DFT results

Q: What does DFT (PBEsol) give for a (001) film of ZrPt (about 8 Å thick, with Si for the outermost Pt)?
A: The density of states within about 0.2 eV of the Fermi level is 0.878 states/eV per atom.

Task: estimate the DFT (PBE) result for the BaAl₄(100) surface (space group I4/mmm) (6.8 Å film).
Answer: work function 3.6 eV

Q: What does DFT (PBEsol) give for the Li₂AgCd(100) surface (space group F4̄3m) (11.4 Å film)?
A: The calculated band gap is 0.0 eV.

Q: What does DFT (PBEsol) give for the CeNiAs(112̄0) surface (space group P6₃/mmc) (8.1 Å film)?
A: The largest spin moment on one atom is 0.792 μB.

Q: What does r2SCAN meta-GGA give for the N_O defect in delafossite PdCoO₂ (1 in 14) (remark: doubtful)?
A: The density of states within about 0.4 eV of the Fermi level is 0.253 states/eV per atom.

Task: estimate the MACE-MPA-0+D3(BJ) (machine-learned potential) result for PbMnCl₂I₂ (space group P2/m).
Answer: lowest optical phonon at the zone centre (negative if imaginary) 47.46 cm⁻¹

Q: What does DFT (PBE) give for the tetragonal rutile VO₂(100) surface (11.5 Å film)?
A: The surface energy is 0.5 J/m².

Task: estimate the r2SCAN meta-GGA result for the Cl_S defect (4-fold site) in LaMo₆S₈ (space group R3̄) (1 in 16).
Answer: substitution energy 0.1 eV

Q: What does DFT (PBE) give for Heusler MnFe₂Al (space group Fm3̄m)?
A: The lattice constant a is 5.669 Å.
Measurements on MnFe2Al (Fm-3m) find a = 5.816 Å (experiment).

Q: What does DFT-LDA give for the GaAlS₃(001) surface (space group C2/m) (13.8 Å film) (remark: doubtful: it includes the strain energy of another functional's geometry)?
A: The surface energy is 0.8 J/m².

Q: What does r2SCAN meta-GGA give for the (100) surface of AgCuIn4 (space group I422) (13.5 Å film) (remark: doubtful)?
A: The density of states within about 0.2 eV of the Fermi level is 0.384 states/eV per atom.

Task: estimate the vdW-DF-cx result for ScAl4InN6 (space group Cm).
Answer: hole mass (harmonic mean over directions) 0.892 m_e and energy of mixing from Sc5InN6 and Al5InN6 in the C2/m structure 53.61 meV/atom

Q: What does PBE+D3 give for the CsCl-type LiAg(110) surface (space group Pm3̄m) (13.2 Å film)?
A: The calculated band gap is 0.0 eV.

Task: estimate the revPBE result for SnPbGe6Te8 (space group Cm).
Answer: hole mass (harmonic mean over directions) 0.247 m_e

Task: estimate the r2SCAN meta-GGA result for the Nb_Ti defect (site 2 of 2) in WTi₄C₅ (space group R3̄m) (8.33% Nb).
Answer: density of states within about 0.4 eV of the Fermi level 0.244 states/eV per atom

Task: estimate the RPBE result for the neutral V_As defect (next to 2 As, 2 Hf and 3 Zr) in ordered Hf₀.₅Zr₀.₅As₂ (space group Pmn2₁) (24-atom cell).
Answer: density of states within about 0.4 eV of the Fermi level 0.291 states/eV per atom

Q: What does PBE+D3(BJ) give for V substituting for Hf in HfSSe (space group P3m1) (1 in 9)?
A: The lattice constant a is 3.615 Å, the lattice constant c is 5.912 Å, the mean distance from the doped site to its 6 nearest neighbours is 2.493 Å and the change in volume per atom is -2.515 %.

Task: estimate the r2SCAN meta-GGA result for the neutral V_N defect (site 4 of 4) in InAl₅N₆ (space group R3) (24-atom cell, from the pure elements).
Answer: formation energy 6.6 eV

Task: estimate the DFT (PBEsol) result for the (110) surface of fluorite-type LaH2 (space group Fm-3m) (4.0 Å film).
Answer: work function 2.2 eV

Q: What does optB86b-vdW give for Ti₂TaAl₃ (space group Pmmm)?
A: The density of states within about 0.2 eV of the Fermi level is 0.640 states/eV per atom.

Q: What does DFT (PBEsol) give for the Al_Ni defect in NiO (space group R3̄m) (1 in 14)?
A: The lattice constant a is 2.922 Å, the lattice constant c is 7.112 Å, the mean distance from the doped site to its 6 nearest neighbours is 1.931 Å and the change in volume per atom is 0.268 %.

Task: estimate the DFT (PBEsol) result for the (100) surface of TiPtSi2 (space group Pmn21) (8.0 Å film).
Answer: work function 4.5 eV

Task: estimate the PET-OMat-S+D3(BJ) (machine-learned potential) result for wurtzite CdTe.
Answer: formation energy -0.4 eV per atom
In the lab, CdTe (F-43m) shows a formation enthalpy of -0.528 eV/atom (293 K).

Task: estimate the HSE06 hybrid DFT result for Fe substituting for Al in AlGaP2 (space group P-4m2) (10% Fe).
Answer: calculated gap between filled and empty levels 0.000 eV, net spin moment of the cell 3 μB and largest spin moment on one atom 2.942 μB

Q: What does rev-vdW-DF2 give for a sheet of InAlSeTe (space group P3m1) (3 layers)?
A: The calculated band gap is 0.5 eV.

Q: What does DFT (PBE) give for the SiO₂(010) surface (space group Pna2₁) (7.1 Å film)?
A: The ionization energy is 8.0 eV.
When SiO2 (amorphous) is measured, the ionisation energy is 9.4 eV.

Task: estimate the r2SCAN meta-GGA result for a neutral Ge-on-Sn antisite in SnSi2Ge3 (space group P3m1) (24-atom cell, from the pure elements) (remark: doubtful: it includes the strain energy of another functional's geometry).
Answer: formation energy -0.3 eV

Q: What does r2SCAN meta-GGA give for the neutral V_Al defect in Cu₂GaAlO₄ (space group P3̄m1) (32-atom cell)?
A: The net spin moment of the cell is 3 μB and the largest spin moment on one atom is 0.214 μB.

Task: estimate the r2SCAN meta-GGA result for the Ti₃NbAl₂C₂(112̄0) surface (space group P3m1) (4.6 Å film).
Answer: calculated band gap 0.0 eV

Q: What does revPBE give for ordered ZnSe₀.₅S₀.₅ (space group P4̄m2)?
A: The energy of mixing from ZnS and ZnSe in the F-43m structure is 10.31 meV/atom.

Task: estimate the DFT (PBEsol) result for the Ta(110) surface (space group Im3̄m) (4.6 Å film).
Answer: work function 4.7 eV
When it is measured, the work function is 4.8 eV (bcc, single crystal, (110) face, thermionic emission).

Task: estimate the MACE-MPA-0 (machine-learned potential) result for Co₃Ni (space group P4/mmm) (remark: without LO-TO splitting).
Answer: highest zone-center phonon 236 cm⁻¹